rhombohedral HfY13Ge7Se7 [No. 146] was studied in HSE, where its volume per atom equals 25 Å^3/atom.

Within r²SCAN, Fe2Ti3O9 [C2/c] is found to have a volume per atom of 10 Å^3/atom.

Within vdW-DF3-opt2, trigonal Bi2Ge2S5 [No. 164] is found to have a volume per atom of 23 Å^3/atom.

tetragonal Bi2Nb13K [No. 129] was studied in r2SCAN+rVV10, where its volume per atom equals 23 Å^3/atom.

Within r²SCAN, monoclinic Ta6Mg4GeC8 [No. 10] is found to have a volume per atom of 13 Å^3/atom.

tetragonal NbS2 [No. 87] was studied in GGA-PBEsol, where its volume per atom equals 21 Å^3/atom.

Within GGA-PBEsol, cubic Hf4C3O [No. 221] is found to have a volume per atom of 12 Å^3/atom.

monoclinic GaSr3NaAs2Te2 [No. 14] was studied in r2SCAN+rVV10, where its volume per atom equals 30 Å^3/atom.

Within r²SCAN, cubic Na6O6PH [No. 198] is found to have a volume per atom of 14 Å^3/atom.

Within r²SCAN, YScS3 [Cmcm] is found to have a volume per atom of 21 Å^3/atom.

orthorhombic AlLu3C3 [No. 62] was studied in r2SCANh, where its volume per atom equals 14 Å^3/atom.

rock-salt HfC [Fm-3m] (no spin) was studied in r²SCAN, where its volume per atom equals 12 Å^3/atom.

Within r2SCAN+rVV10, orthorhombic Sc2Ge3Cl [No. 63] is found to have a volume per atom of 18 Å^3/atom.

Within r²SCAN, trigonal Zr6C5As2 [No. 164] is found to have a volume per atom of 15 Å^3/atom.

Sc5Ti2B8C2H2 [R-3m] was studied in r²SCAN, where its volume per atom equals 10 Å^3/atom.

Hf2Sb [P4/nmm] was studied in GGA-PBEsol, where its volume per atom equals 21 Å^3/atom.

hexagonal Ti2HfO3 [No. 189] was studied in r²SCAN, where its volume per atom equals 11 Å^3/atom.

Within r2SCAN+rVV10, tetragonal InHg2As2Se6 [No. 112] is found to have a volume per atom of 29 Å^3/atom.

Within r²SCAN, monoclinic Zr4HfN6 [No. 12] is found to have a volume per atom of 13 Å^3/atom.

Within r²SCAN, LiTi2Ta6Nb10C15S6 [C2/m] is found to have a volume per atom of 13 Å^3/atom.

cubic V26Pa [No. 229] was studied in r²SCAN, where its volume per atom equals 14 Å^3/atom.

Within r²SCAN, monoclinic PdCo4Y8Si4H3I7 [No. 8] is found to have a volume per atom of 25 Å^3/atom.

hexagonal CuKSe [No. 194] was studied in HSE, where its volume per atom equals 25 Å^3/atom. In the lab, it shows a volume of 24.06 Å³/atom (diffraction).

Within r²SCAN, Ca4SnAs4 [P21] is found to have a volume per atom of 27 Å^3/atom.